Calculated properties

At the PBE level, a sheet of GeCrTe3 (+3.2% biaxial strain in its plane) shows a maximum site-projected spin moment of 3.515 Bohr magnetons.
According to r2SCAN+rVV10, MgZnO2 (P3m1) has a computed band gap Eg of 2.24 eV. Experimentally, Mg0.5Zn0.5O (alloy) has a band gap of 4.5 eV (film).
At the HSE06@PBE level, a two-dimensional crystal of Bi₂S₃ (bismuth sulfide) (with the lattice vectors of Bi₂Se₃) shows a computed minimum direct band gap of 1.913 eV.
According to r2SCAN+rVV10, SnPBr (P3m1) (remark: without LO-TO splitting) has a highest-frequency Γ mode without LO–TO splitting of 316 cm⁻¹.
According to LDA, rock-salt zinc oxide (biaxially strained by +2% in the (111) plane, cell otherwise fixed) has a computed band gap Eg of 0.89 eV. Experimentally, unstrained ZnO (P63mc) has a band gap of 3.37 eV (powder, 10 K, photoluminescence).
According to r2SCAN, In3Al2As2Sb3 (Imm2) (-1% uniaxial strain along [001]) has a computed band gap Eg of 0.35 eV.
At the r2SCAN0 level, trigonal ordered Sb₂P₁.₅As₁.₅Al (P3m1) (at a pressure of 3 GPa) shows a computed band gap Eg of 0.00 eV.
At the r2SCAN level, Mg3Hg3Zn2Se8 (Cmm2) (on the lattice of Cd3Hg3Zn2Se8) shows a bulk modulus K of 45 GPa.
At the r2SCAN+D3(BJ) level, trigonal ordered WS₀.₅SeTe₀.₅ (P3m1) (P3m1 ordering, 10% unlike pairs) shows an energy per atom referenced to the P3m1-ordered phase with 0% unlike pairs of 4.973 meV atom⁻¹.
At the PBE level, monoclinic Ag₂Cu₃NiSn₂ (Pm) (-1.5% strain applied along the [010] axis) shows an a of 5.684 Å, a unit cell dimension b of 4.374 Å, a c lattice constant of 5.833 Å, a density of 9.101 g/cm³, a nearest-neighbor distance averaged over all atoms of 2.684 Å and a shortest Ni nearest-neighbour distance of 2.671 Å.
At the r2SCAN level, trigonal ordered Cd₀.₂Zn₀.₈S (P3m1) (biaxially strained by +2% in the (0001) plane, cell otherwise fixed) shows a nearest-neighbor distance averaged over all atoms of 2.372 Å, a shortest S nearest-neighbour distance of 2.342 Å and a longest S bond length in the first coordination shell of 2.559 Å.
At the optB88-vdW level, monoclinic ZrHfSiO₆ (P2) (at a pressure of 2 GPa) (remark: doubtful) shows a direction-averaged hole mass mh (harmonic mean) of 2.342 m_0.
At the HSE06 level, rutile germanium dioxide (P4₂/mnm) shows a computed minimum direct band gap of 3.067 eV. In experiments on it, the band gap is 4.68 eV (rutile, 10 K, optical absorption).
At the PET-OMat-S (machine-learned potential) level, tetragonal GeTiO₄ (P4̄2₁m) shows a volume per atom of 10.2 A^3/atom.
At the MACE-MPA-0 (machine-learned potential) level, rhombohedral Sn₂CGe (R3m) (ε_biax = +1.5% in the (0001) plane) shows an elastic strain energy of 3.191 meV atom⁻¹ and an average in-plane normal stress (+ tensile, − compressive) of 1.532 GPa.
According to GW (G₀W₀@PBE), hexagonal BN (boron nitride) (P6̄m2) (+3% strain applied along the [112̄0] axis) has a computed band gap Eg of 5.81 eV. Measurements on unstrained BN (P-6m2) find an optical gap of 6.04 eV (deep-UV cryogenic micro-photoluminescence of the exciton).